NiSn, (11-20) film, about 14 Å thick, with Ge for the outermost Sn; DFT (LDA); N(E) within ~0.2 eV of EF: 0.571 states/eV per atom
monoclinic VSrO3 (P2_1/m, No. 11), (010) facet, 4.0 Å thick film; hybrid DFT (HSE06); ionization energy: 4.6 eV
HgZn2S2Se (R3m), (11-20) surface, 5.9 Å film; r2SCAN+D3(BJ); ionization energy: 6.1 eV
α-vanadia (Pmmn, No. 59), As-on-vanadium substitution, 12.5% As doping; DFT (r2SCAN); unit cell dimension a: 3.515 Å; lattice parameter b: 11.53 Å; c lattice constant: 4.343 Å; average nearest-neighbor distance at the 5-coordinate dopant site: 1.798 Å; relative change in mean atomic volume: -1.297 %
Y3ScO6 (Cmc21), neutral F interstitial, 40-atom cell; DFT (r2SCAN); largest host-atom relaxation distance: 0.929 Å
Ba2In2O5 (C2/c); hybrid DFT (HSE06); calculated largest gap near EF: 2.122 eV; calculated gap between the highest occupied and lowest unoccupied levels: 2.122 eV; vs measured: Ba2In2O5 (Ima2): optical gap 2.94 eV (at an unstated temperature, by diffuse reflectance spectroscopy, on a polycrystal)
tetragonal GaCo2Nb2Sb (I-42d, No. 122); sX-LDA; calculated band gap: 0.5 eV
rhombohedral CoV3Hf2 (R-3m, No. 166), neutral B at an interstitial site, 24-atom supercell, referenced to the pure elements; DFT (LDA) (remark: doubtful: it includes the strain energy of another functional's geometry); E_form: -0.1 eV
Pt3TeSe5 (R3); PET-OMat-S (machine-learned potential) (remark: doubtful: it includes the strain energy of another functional's geometry); ΔHf: -0.4 eV per atom
tetragonal Zn2RuY (I4/mmm, No. 139), (100) facet, 8.0 Å thick film; hybrid DFT (HSE06); calculated band gap: 0.0 eV
orthorhombic Al2CuPd2Y3Mg (Amm2, No. 38), (010) facet, 12.3 Å thick film; hybrid DFT (HSE06); calculated band gap: 0.0 eV
hexagonal SnCsSb (P6_3mc, No. 186); PET-OMat-S (machine-learned potential); lowest zone-center optical phonon frequency (negative if imaginary): 29.50 cm⁻¹
rhombohedral AlCu2Co2 (R-3m, No. 166), Pb-on-Al substitution, 1 in every 7 substituted; DFT (PBEsol); near-EF spin polarization: -37.72 %; maximum local spin moment: 1.174 μB
orthorhombic AlAu2Pd3 (Cmmm, No. 65), (010) facet, 6.2 Å thick film; r2SCAN+SOC (remark: doubtful: it includes the strain energy of another functional's geometry); surface energy σ: 1.5 J/m²
SnAsTe3 (P-1), I substituting for Te (4-fold site), 1 in 18; DFT (r2SCAN); N(E) within ~0.4 eV of EF: 0.352 states/eV per atom
hexagonal Ti10Ge3Si3 (P-62m, No. 189), Al-on-Si substitution, 1 in every 6 substituted; DFT (r2SCAN); substitutional energy: 1.3 eV